Within DFT-PBEsol, a neutral magnesium-on-palladium antisite defect (MgPd) (site 3 of 4) in Mg2FePd9 (space group P4/mmm) (48-atom cell) (remark: doubtful) is found to have a net spin magnetization integrated over the cell of 15.52 μ_B.
Within HISS, gold on the nickel site (AuNi) in wolframite-type NiMoO4 (space group P2/c) (1 in 4) (remark: not the ground state; doubtful) is found to have a theoretical widest band gap in the vicinity of the Fermi level of 1.522 eV. Experimentally, undoped NiMoO4 (P2/c) has a band gap of 1.7 eV (polycrystal, 295 K, optical reflectance edge).
A (100)-oriented surface of ScCoC2 (space group P4/nmm) (8.3 Å film) was studied in DFT (LDA), where its average DOS within approximately ±0.2 eV of the Fermi level equals 0.350 states/eV per atom.
Within DFT-PBEsol, TaW3Mo2N6 (space group P3m1) is found to have an average DOS within approximately ±0.4 eV of the Fermi level of 0.664 states/eV per atom.
A (110)-oriented surface of MnFe2Ni3 (space group C2/m) (9.3 Å film) was studied in MEAM (force field), where its surface energy per unit area equals 2.1 J/m^2.
Si substituting for In in PtIn2 (space group Fm-3m) (1 in 16) was studied in BLYP (remark: doubtful: it includes the strain energy of another functional's geometry), where its substitutional energy equals 0.5 eV.
Within DFT-PBEsol, the (110) surface of MgHf2Ir3 (space group P4/mmm) (6.7 Å film) is found to have a work function Φ of 4.5 eV.
Within DFT (r2SCAN), zirconium on the yttrium site (ZrY) (6-fold site) in Y8S7 (space group I4/mmm) (1 in 16) is found to have a unit cell dimension a of 7.751 angstrom, a c-axis lattice parameter of 10.96 angstrom, a mean distance between the dopant and its 6 nearest neighbours of 2.709 angstrom and a relative change in volume per atom of -1.252 %.
A (110)-oriented surface of Pt (space group I4/mmm) (7.1 Å film) was studied in DFT (LDA), where its average DOS within approximately ±0.2 eV of the Fermi level equals 1.793 states/eV per atom.
Within DFT-PBEsol, a slab cut parallel to the (100) plane of Ru4Ni3 (about 8 Å thick ({221} on the underlying cubic axes), with Ir for the outermost Ru) is found to have an average distance from each atom to its closest neighbor of 2.484 angstrom, a z_max − z_min of the atomic positions of 7.685 angstrom and a nearest-neighbour separation between a substitutional atom and the host film of 2.448 angstrom.
The (001) surface of Ti2As (space group I4/mmm) (7.0 Å film) was studied in DFT (r2SCAN), where its theoretical energy gap equals 0.0 eV.
Molybdenum on the titanium site (MoTi) in Ti2Co3Ni (space group R-3m) (1 in 8) was studied in SevenNet-l3i5 (machine-learned potential), where its substitutional energy equals 0.8 eV.
Cu2ZrS3 (space group C2/m) was studied in hybrid DFT (HSE06), where its formation energy from the elements equals -1.0 eV/atom.
Within DFT (r2SCAN), a neutral vacant iridium site (VIr) in FeIrO4 (space group I41md) (24-atom cell, from the pure elements) is found to have an energy of formation of 4.8 eV.
The (111) surface of Te (space group Pm-3m) (10.9 Å film) was studied in r²SCAN+D3(BJ)+SOC (remark: doubtful), where its work function Φ equals 5.4 eV. Experimentally, Te (phase not stated) has a work function of 4.95 eV (listed as electronic, not thermal, work function).
Within hybrid DFT (HSE06), a slab cut parallel to the (001) plane of Ir2RhAl8 (about 11 Å thick (on the ordered crystal's own axes), with Ti for the outermost Al) (remark: doubtful) is found to have a work function Φ of 4.6 eV.
Within vdW-DF-cx, the (110) surface of HfIrCuAl (space group F-43m) (6.6 Å film) (remark: doubtful) is found to have an average DOS within approximately ±0.2 eV of the Fermi level of 0.566 states/eV per atom.
Within DFT (LDA), a (311)-oriented surface of L12 MnPt3 (space group Pm-3m) (5.8 Å film) (remark: doubtful: it includes the strain energy of another functional's geometry) is found to have a surface energy per unit area of 2.8 J/m^2.
A (100)-oriented surface of HgSe (space group Pmmn) (8.7 Å film) was studied in HISS+SOC, where its theoretical energy gap equals 1.6 eV. In experiments on bulk HgSe (F-43m), the band gap is 0.0 eV (zero-gap material).
Within DFT-PBEsol, indium on the tungsten site (InW) in WPt2 (space group Immm) (1 in 9) is found to have a substitutional energy of 0.7 eV.
Fe2Co5Ge (space group Pbam) was studied in hybrid DFT (HSE06), where its average DOS within approximately ±0.4 eV of the Fermi level equals 0.329 states/eV per atom, its spin polarization near the Fermi level equals -33.77 % and its max. atomic spin moment ms equals 3.296 μ_B.
Within HISS, a (11-20)-oriented surface of CaZnAsH (space group R-3m) (6.1 Å film) is found to have a conduction band minimum below the vacuum level of 2.9 eV.
Iodine on the chlorine site (ICl) in Ac2NOCl (space group P3m1) (1 in 9) was studied in DFT (r2SCAN), where its substitutional energy equals 1.5 eV.
Silicon on the gallium site (SiGa) in La5Ga2 (space group C2/c) (1 in 8) was studied in DFT (r2SCAN), where its mean distance between the dopant and its 10 nearest neighbours equals 3.274 angstrom and its relative change in volume per atom equals -0.479 %.